Task: estimate the r2SCAN meta-GGA result for Ba2Rh2Zn [R-3m].
Answer: volume 33.2 Å³ per atom

Task: estimate the r2SCAN meta-GGA result for Ca<sub>2</sub>ZnN<sub>2</sub> [I4/mmm, no. 139].
Answer: volume 16.1 Å³ per atom
In the lab, Ca2ZnN2 (I4/mmm) shows a volume of 16.26 Å³/atom (diffraction).